orthorhombic SnTe5Zn4 [Imm2] by GGA-PBEsol => cell volume per atom 31 Å³/atom
orthorhombic antiperovskite Ca3OSi [Pnma] by HSEsol => computed smallest valence-to-conduction band gap at the same k-point 0.589 eV [experimental value: band gap = 0.87 eV (powder, diffuse reflectance)]
orthorhombic CoFe2Pd [Cmmm], (001)-plane biaxial strain: +1% by PET-OMat-S (machine-learned potential) => cell volume per atom 13 Å³/atom
Bi2AlS4I [C2/m], +2% biaxial strain in the (001) plane, other dimensions held by GGA-PBEsol => median energy of optical excitations 3.711 eV, strain energy E_s 6.004 meV atom⁻¹, mean in-plane normal stress in the tension-positive convention 1.874 GPa
Ti2CrRuN4 [P3m1] by RPA@r2SCAN => ΔE_f -0.7 eV/atom
CsNa2As [R-3m] by AM05 => ΔE_f -0.4 eV/atom
hexagonal Fe2GeLa [P6_3/mmc] by GGA-PBEsol => magnetization M 0.6 Bohr magnetons per atom
hexagonal O2Si [P6_222], -1.2% [0001] uniaxial strain by HSE => lattice parameter a 5.088 Å, c-axis length 5.476 Å, volumetric mass density 2.438 g/cm^3, average nearest-neighbor distance 1.607 Å, shortest center-to-vertex distance in the Si coordination polyhedron 1.607 Å, d_max from Si to its first coordination shell 1.607 Å [experimental value: unstrained O2Si (β-quartz, P6222): a = 4.997, c = 5.458 Å (high-temperature phase, listed with 575 C), density = 2.53 g/cm³]
monoclinic C6H3Cl3 [C2/c], 4 GPa by TASK => computed smallest valence-to-conduction band gap at the same k-point 3.970 eV
trigonal Au2Hg2Pb3Sb4 [P-3m1] by r²SCAN => volumetric mass density 10.10 g/cm^3, average nearest-neighbor distance 2.942 Å, lattice parameter a 4.676 Å, c-axis length 16.54 Å, average distance from the Pb site to its first coordination shell 3.597 Å
NiAg5In4 [C2/m], -1.2% biaxial strain in the (001) plane by HSE => density of states N(E) averaged over approximately E_F ± 0.2 eV 0.344 states/eV per atom, strain energy E_s 1.604 meV atom⁻¹, mean in-plane normal stress in the tension-positive convention -1.104 GPa
triclinic AlAs2BGaP [P1], P1 chemical order, 50% hetero-pairs by PET-OMat-S+D3(BJ) (machine-learned potential) => energy relative to the C2 ordering -0.886 meV atom⁻¹
tetragonal Ga2HgRhSr [P4/mmm], keeping the SrCoHgGa2 lattice by rSCAN => density of states N(E) averaged over approximately E_F ± 0.2 eV 0.482 states/eV per atom
orthorhombic ordered In0.75Al0.25P0.5Sb0.5 [Amm2] by r²SCAN => cell volume per atom 29 Å³/atom
triclinic SeTeW [P-1], ordered variant in P-1 by rev-vdW-DF2 (remark: doubtful: the average over energy may be far from the value at the Fermi level itself, and can even change the other way) => density of states N(E) averaged over approximately E_F ± 0.4 eV 0.269 states/eV per atom
monoclinic Ni2Te6V [C2/m], 6 GPa by vdW-DF2 => magnetization M 0.2 Bohr magnetons per atom